Calculated properties

strontium titanium fluoride SrTiF5 (C2/c, #15), V_Ti⁰, supercell of 28 atoms
functional: HSE06 hybrid DFT
calculated largest energy gap near the Fermi level: 4.288 eV
calculated energy gap between occupied and unoccupied states: 4.288 eV
total spin magnetic moment of the cell: 0.000 μ_B
maximum spin magnetic moment on a single atom: 0.000 μ_B

RhAl2 intermetallic (P-62m, #189), (10-10)-oriented surface, 18.4 Å thick layer
functional: DFT-LDA
remark: doubtful: it includes the strain energy of another functional's geometry
γ_surf: 1.9 J/m^2

Pt3In2 (P63/mmc), Fe substituting for In (site 3 of 3), 1 in 16
functional: r2SCAN+rVV10
remark: doubtful: it includes the strain energy of another functional's geometry
substitution energy: 1.5 eV

CuGaOS (P21/c)
functional: r2SCAN+rVV10
formation energy: -1.1 eV/atom

Ti6CoCu intermetallic (I4/mmm, #139), (100)-oriented surface, 4.2 Å thick layer
functional: HSE06 hybrid DFT
electronic density of states near the Fermi level (within about 0.2 eV): 0.664 states/eV per atom

NiAu2Zn3 intermetallic, (101) surface slab, thickness ≈ 9 Å, indices referred to the ordered cell, Pt substituted for the outermost Au
functional: r2SCAN meta-GGA
work function Φ: 4.6 eV

NbVGe2Sb2 (P4mm, #99), Vac_Nb⁰, 24-atom cell, chemical potentials of the pure elements
functional: MS-B86bl
remark: doubtful: it includes the strain energy of another functional's geometry
ΔEf: 2.4 eV

hafnium iron phosphide HfFeP (Pnma, #62)
functional: r2SCAN+SOC
electronic density of states near the Fermi level (within about 0.4 eV): 0.619 states/eV per atom

Cd2Hg3STe4 (Cm, #8), (010)-oriented surface, 4.5 Å thick layer
functional: HSE06 hybrid DFT
calculated electronic band gap: 2.3 eV

Sr2HfPbO6 (P21/c)
functional: r2SCAN meta-GGA
me*: 0.50 mₑ

magnesium cobalt arsenide MgCoAs (Pnma, #62), (110)-oriented surface, 10.1 Å thick layer
functional: r2SCAN+rVV10
remark: doubtful
net spin moment: 0.2 μB/atom

hafnium titanium carbide Hf3Ti2C5 (Immm, #71), (010)-oriented surface, 6.8 Å thick layer
functional: r2SCAN meta-GGA
calculated electronic band gap: 0.0 eV

Nb6MoRu intermetallic (I4/mmm, #139)
functional: optB86b-vdW
electronic density of states near the Fermi level (within about 0.4 eV): 0.738 states/eV per atom

Ga2S2Te (I41md, #109), As_Te, 1 of 6 replaced
functional: HSE06 hybrid DFT
remark: doubtful: it includes the strain energy of another functional's geometry
substitution energy: 1.3 eV

CaAg2GaS4 (I-42m), (100) surface, 16.9 Å film
functional: HSE06 hybrid DFT
remark: doubtful: it includes the strain energy of another functional's geometry
γ_surf: 0.3 J/m^2

strontium bismuth oxide Sr2Bi2O5 (P21/c, #14)
functional: r2SCAN meta-GGA
cell length a: 7.176 Å
cell length b: 7.034 Å
unit-cell edge length c: 6.306 Å

ruthenium aluminum silicide Ru2AlSi (P4/mmm, #123), Fe_Ru, 1 of 16 replaced
functional: PBEsol+DMFT
largest persistent d-electron local moment in the paramagnet: 0.376 μ_B
largest unscreened (instantaneous) d-shell local moment: 1.645 μ_B

Pd6BBi2 (Fm-3m, #225), (111)-oriented surface, 19.3 Å thick layer
functional: DFT (PBEsol)
γ_surf: 0.9 J/m^2

BiInO3 (Pnma)
functional: r2SCAN+rVV10
average volume per atom: 14 Å^3/atom
experiment: volume = 13.99 Å³/atom (diffraction)

palladium silver fluoride PdAgF4 (C2/m, #12), (100)-oriented surface, 7.1 Å thick layer
functional: SOGGA
remark: doubtful: it includes the strain energy of another functional's geometry
γ_surf: 0.1 J/m^2

BiSF, 2D form
functional: WC
calculated largest energy gap near the Fermi level: 1.887 eV
calculated energy gap between occupied and unoccupied states: 1.887 eV

xenotime-type ScAsO4, Si_As, x_Si = 25%
functional: r2SCAN+rVV10
total spin magnetic moment of the cell: 1 μ_B
maximum spin magnetic moment on a single atom: 0.196 μ_B

calcium palladium gallium germanide CaPdGa2Ge (I4mm, #107)
functional: r2SCAN meta-GGA
average volume per atom: 19 Å^3/atom

Ag2In2Sn intermetallic (P4/mbm, #127), (101)-oriented surface, 9.1 Å thick layer
functional: r2SCAN meta-GGA
mean nearest-neighbour (NN) spacing: 2.848 Å
film thickness (nucleus to nucleus): 8.411 Å
shortest interatomic distance d_min: 2.732 Å